Computed values

HSE06@PBE predicts that a 2D sheet of tungsten disulphide in P6_3/mmc (3 layers) has an E_vac − E_CBM of 3.7 eV. In the lab, WS2 (R3m) shows an electron affinity of 3.62 eV (film, 1 layer, inverse photoemission with UPS).
DFT-LDA gives an AlGaNAs(11-20) slab in P3m1 (7.0 Å film) an E_vac − E_CBM of 4.1 eV.
DFT (PBEsol) predicts that a LaTeF(100) slab in P4/nmm (6.4 Å film) has an E_vac − E_CBM of 3.3 eV.
DFT (PBEsol) predicts that an ordered Sn1.5Ge0.5C(11-20) slab in P3m1 (3.7 Å film) has an E_vac − E_CBM of 4.2 eV.